DFT results

| Formula | Space group | System | Method | Remark | Volume [Å^3/atom] | measured |
|---|---|---|---|---|---|---|
| D023 Pd₃In | - | +2% biaxial strain parallel to (100) | MS2 | - | 15.9 | - |
| ScAl5N6 | P-4m2 | - | DFT (r2SCAN) | - | 11.0 | - |
| Mn₃PtAs | #115 | - | hybrid DFT (HSE06) | - | 21.0 | - |
| ZnGa₂GeN₄ | #121 | - | PET-OMAD-S+D3(BJ) (machine-learned potential) | - | 11.1 | - |
| Mg₂ZnCdTe₄ | #6 | +2.4% biaxial strain parallel to (001) | AM05 | - | 34.1 | - |
| TiNbB₂ | #6 | - | hybrid DFT (HSE06) | - | 10.9 | - |
| wurtz-stannite Cu₂CdSiS₄ | - | at 2.5 gigapascals | AM05 | - | 18.5 | Cu2CdSiS4 (Pmn21) at ambient pressure: volume = 19.24 Å³/atom (diffraction) |
| Zr₃C₂ | #160 | - | DFT-PBEsol | - | 15.3 | - |
| SrAg₂Se₂ | #166 | - | BLYP | - | 26.4 | - |
| In₅AsSb₄ | #82 | - | DFT (r2SCAN) | - | 33.8 | - |
| GaAl₂N₂As | #4 | - | N12 | - | 13.4 | - |
| SrSb | #71 | - | DFT-PBEsol | - | 38.2 | - |
| indium tantalate | #216 | - | vdW-DF2 | - | 31.5 | InTaO4 (P2/c): volume = 11.98 Å³/atom (diffraction) |
| CaZn5Te6 | P-31m | - | TM | - | 24.2 | - |
| RuCo₂GeSi₂ | #99 | - | DFT (LDA) | doubtful | 11.3 | - |
| Ir₂B | #194 | - | optPBE-vdW | - | 12.2 | - |
| NiZrF6 | Fm-3m | -0.75% biaxial strain in the (001) plane | hybrid DFT (HSE06) | - | 15.9 | - |
| GaAl₇N₈ | #65 | +1% biaxial strain parallel to (001) | PET-OMat-S (machine-learned potential) | - | 8.7 | - |
| SrNa₂SiS₃Se | #8 | - | r2SCAN0+SOC | - | 23.0 | - |
| Ca₄NSbTe | #63 | - | DFT (LDA) | - | 24.6 | - |
| MgNi₃S₄ | #215 | - | vdW-DF3-opt2 | - | 16.7 | - |
| TiNbVW | #216 | at 6 gigapascals | AM05 | - | 15.1 | - |
| barium hexafluorosilicate | #166 | under uniaxial strain of +1% in the [0001] direction | PET-MAD-S 1.6 (machine-learned potential) | - | 13.2 | unstrained BaSiF6 (R-3m): volume = 13.08 Å³/atom (diffraction) |
| potassium aluminate | #33 | - | MACE-MPA-0 (machine-learned potential) | - | 15.2 | KAlO2 (Pbca): volume = 14.35 Å³/atom (300 K, diffraction) |